First-principles data

ordered Sn0.5Si0.5O2 (P21, no. 4); SevenNet-0+D3(BJ) (machine-learned potential) (remark: doubtful: it relaxed to a cell whose proportions differ from the given one's by over 8%); bulk modulus B_0: 26 GPa
β-AgLi (Pm-3m, no. 221); PET-OMat-S (machine-learned potential); cell volume per atom: 16.1 Å³/atom; vs measured: volume 15.90 Å³/atom (diffraction)
O2Si (010) surface (Pna21, no. 33), 7.1 Å slab; DFT-PBE; specific surface energy: 1.85 J m⁻²; vs measured: O2Si (phase not stated): mean surface energy 0.2577 J/m² (powder, filler surface in air, sum of dispersion and polar components, gravimetric wetting measurement)
CoCu (100) surface (C2/m, no. 12), 16.5 Å slab; DFT-PBE; mean nearest-neighbour (NN) spacing: 2.442 Å; slab thickness between the outermost nuclei: 14.58 Å; minimum distance between any two atoms: 2.371 Å
ordered Hf0.5Zr0.5S1.25Se0.75, sheet; DFT-HSE06; valence band maximum below the vacuum level: 6.36 eV
ordered Si0.5Sn0.25Ge0.25 (P-4m2, no. 115); PET-OMat-S (machine-learned potential); bulk modulus B_0: 62 GPa
Na2O4SnZn (C2/m, no. 12); DFT-PBEsol; lowest zone-center optical phonon frequency (negative if imaginary): 135.5 cm^-1
rosiaite-type O6PbSb2 (11-20) surface, 5.4 Å slab; DFT-PBE; mean nearest-neighbour (NN) spacing: 1.990 Å; slab thickness between the outermost nuclei: 4.240 Å; minimum distance between any two atoms: 1.875 Å
WCrAl10 (P312), Ge substituting for Al (site 2 of 5), 1 in 30; DFT-PBEsol; density of electronic states g(E) within roughly 0.4 eV on either side of the Fermi level: 0.261 states/eV per atom
GaLiS2 (100) surface (Pmn21, no. 31), 9.5 Å slab; DFT (LDA) (remark: doubtful: it includes the strain energy of another functional's geometry); specific surface energy: 0.54 J m⁻²
ordered CuIn0.5Al0.5O2 (P-3m1, no. 164); MACE-MPA-0 (machine-learned potential); elastic stiffness constant C44: 23.85 GPa
ordered Ge0.2Si0.8 (C2, no. 5), neutral Ge vacancy, 30-atom supercell; DFT-PBEsol; average outward displacement of the defect's nearest neighbors: -0.399 Å; max. displacement of host atoms: 0.524 Å
MgS2SeZn2 (P3m1, no. 156); GLLB-SC; calculated energy band gap: 3.25 eV
O6Sn5Zn (Pmm2, no. 25), sheet, layer count 1; PBE0@PBE (remark: doubtful); valence band maximum below the vacuum level: 6.15 eV
rock salt NZr (110) surface (Fm-3m, no. 225), 11.3 Å slab; DFT-PBEsol; density of electronic states g(E) within roughly 0.2 eV on either side of the Fermi level: 0.398 states/eV per atom
double perovskite Cs2AgInBr6 (Fm-3m); MACE-MPA-0 (machine-learned potential); cell volume per atom: 35.5 Å³/atom